{"compound": "CeNiZn₂", "space_group": "No. 63", "method": "r2SCAN", "mean Bader basin volume (Ce) [Å³]": 20.5, "mean Bader basin volume (Ni) [Å³]": 15.6, "mean Bader basin volume (Zn) [Å³]": 16.7}
{"compound": "C₆H₁₂N₂O₄", "space_group": "No. 4", "method": "r2SCAN+rVV10", "energy above hull [meV/atom]": 123, "cohesive energy [eV/atom]": 4.48, "density [g/cm³]": 1.50}
{"compound": "Ti₂Ir₆B", "space_group": "No. 123", "method": "r2SCAN", "states at the Fermi level [per eV per atom]": 0.33}
{"compound": "Y₃MgPt₁₂", "space_group": "No. 123", "method": "r2SCAN", "states at the Fermi level per eV per atom of its element (Y 4d)": 0.28, "states at the Fermi level per eV per atom of its element (Pt 5d)": 0.82}
{"compound": "LaSc₄Au₅", "space_group": "No. 123", "method": "r2SCAN", "states at Fermi level with spin-orbit coupling [per eV per atom]": 0.57}
{"compound": "Ta₂RuPt", "space_group": "No. 123", "method": "r2SCAN", "nearest neighbours (Ta–Pt) [Å]": 2.80, "nearest neighbours (Ta–Ru) [Å]": 2.80}
{"compound": "LaCuSi", "space_group": "No. 129", "method": "r2SCAN", "volume [Å³/atom]": 21, "expt.": "LaCuSi (P63/mmc): volume 21.41 Å³/atom (diffraction)"}
{"compound": "Pd₂CuZn₃", "space_group": "No. 123", "method": "r2SCAN", "resistivity times mean free path along worst axis [×10⁻¹⁶ Ω m²]": 10.6}
{"compound": "Hf₂TiCu₂Zn₅", "space_group": "No. 127", "method": "r2SCAN", "field gradient Vzz (Hf) [×10²¹ V/m²]": 12.1, "field gradient's asymmetry (Hf)": 0.94, "quadrupole coupling size (Hf) [MHz]": 990, "highest NQR line (Hf) [MHz]": 192, "field gradient Vzz (Ti) [×10²¹ V/m²]": 0.96, "field gradient's asymmetry (Ti)": 0.00}
{"compound": "Ca₂IrCu₃Sn₄", "space_group": "No. 115", "method": "r2SCAN", "volume [Å³/atom]": 21}
{"compound": "Nb₄VNi₄P₄", "space_group": "No. 87", "method": "r2SCAN", "plasma frequency [eV]": 2.46, "rms Fermi velocity [×10⁵ m/s]": 2.57, "resistivity times mean free path [×10⁻¹⁶ Ω m²]": 22.0, "lowest plasma frequency [eV]": 2.38, "highest plasma frequency [eV]": 2.60, "resistivity times mean free path along best axis [×10⁻¹⁶ Ω m²]": 19.6}
{"compound": "Y₂MgCu", "space_group": "No. 63", "method": "r2SCAN", "absorption of a small sphere in water (400 to 700 nm) [μm²/μm³]": 20, "absorption of a small sphere in water (700 to 1350 nm) [μm²/μm³]": 7.0}
{"compound": "Ti₃IrAl₂C", "space_group": "No. 227", "method": "r2SCAN", "field gradient Vzz (Ti) [×10²¹ V/m²]": -4.48, "field gradient's asymmetry (Ti)": 0.59, "quadrupole coupling size (Ti) [MHz]": 26.8, "highest NQR line (Ti) [MHz]": 5.53, "field gradient Vzz (Al) [×10²¹ V/m²]": 0.60, "field gradient's asymmetry (Al)": 0.00}
{"compound": "BaAuScS₃", "space_group": "No. 11", "method": "r2SCAN", "bulk modulus [GPa]": 58}
{"compound": "NiPdF6", "space_group": "R-3", "method": "r2SCAN+U", "bulk modulus [GPa]": 50}
{"compound": "Mg₈Ag₂In", "space_group": "No. 12", "method": "r2SCAN", "energy of formation [eV/atom]": -0.1}